crystal & space group & system & theory & calculated band gap [eV] & experiment \\
\hline
YHfTi₂N₄ & #10 & - & r2SCAN & 0.00 & - \\
Ga₃B₄As₄Sb₃ & #160 & - & HSE06 & 0.00 & - \\
Kr (krypton) & #194 & +1% uniaxial deformation along [1-100] & rVV10 & 6.76 & unstrained Kr (Fm-3m): band gap 11.6 eV (exciton series limit in absorption and reflection) \\
Sc₅In₂N₇ & #12 & C2/m ordering, 33% unlike pairs & HSEsol & 1.63 & - \\
Ba₂Sr₂SnS₅ & #1 & P1 ordering, 50% unlike pairs & HSE06 & 2.40 & - \\
Pb₇SnSe₈ & #225 & lattice fixed to that of Pb₇SnS₈ & Hartree-Fock & 4.01 & - \\
ZrSiO4 & I41/amd & - & HSEsol & 6.43 & band gap 6.5 eV (body-centred tetragonal, approximate experimental value) \\
chalcopyrite ZnSnP2 & I-42d & -2% biaxial strain in the (001) plane & B3LYP & 1.96 & unstrained ZnSnP2 (chalcopyrite, I-42d): band gap 1.66 eV (at Γ) \\
PbB₂Se₄ & #97 & - & HSE06 & 2.53 & - \\
CaInVF₆ & #149 & - & HSE06 & 3.40 & - \\
CBr₃F₃Ge & #12 & at a pressure of 3 GPa & HSE06+D3 & 4.66 & - \\
CdSnO₂ & #31 & - & SCAN & 0.51 & - \\